At the LDA level, In5AlN6 [P-4m2] (+0.75% biaxial strain in the (001) plane) shows a calculated band gap of 0.21 eV.
According to LDA, Fe₂HfTiO₆ [#146] (at 3 GPa) has a magnetic moment of 0.00 μB per atom.
At the PBE level, NiSbS₄ [#10] (remark: doubtful: it relaxed to a cell whose proportions differ from the given one's by over 8%) shows a volume of 20.9 Å³ per atom.
According to r2SCAN, CoPt2NiSi4 [Pm] has a volume of 13.3 Å³ per atom.
According to PBE, BiSb₃Zr₄O₁₄ [#166] has a density of 6.298 g/cm³, a mean distance to the nearest neighbour of 2.158 Å, a lattice constant a of 7.570 Å, a lattice constant c of 18.54 Å and a mean distance from the Zr site to its 6 nearest neighbours of 2.102 Å.
According to r2SCAN, Pt2SnSi [Pmn21] (-1% biaxial strain in the (001) plane) has a volume of 17.1 Å³ per atom.
Measurements on HInO2 (Pmn21) find an optical gap of 3.7 eV (at an unstated temperature, by diffuse reflectance, on a powder). At the WC level, HInO2 [Pmn21] shows a calculated smallest direct gap of 1.824 eV.
According to LDA, Ge₂SbGaTe₅ [#156] (-1.5% biaxial strain in the (0001) plane, other dimensions held) has a density of states within about 0.2 eV of the Fermi level of 0.289 states/eV per atom.
According to PBE, a 2D sheet of In₂Te₃ has a density of states within about 0.2 eV of the Fermi level of 0.382 states/eV per atom.
At the LDA level, MgCdTe₂ [#156] shows an elastic constant C33 of 68.54 GPa and an elastic constant C44 of 10.64 GPa.
According to PBEsol, Pb₂ZrSnO₆ [#8] (+2.4% biaxial strain in the (001) plane) has an energy relative to the unstrained cell of 10.97 meV/atom and a mean in-plane stress, positive in tension of 5.099 GPa.
At the PBEsol level, BaSrRuTiO6 [F-43m] shows a magnetic moment of 0.20 μB per atom.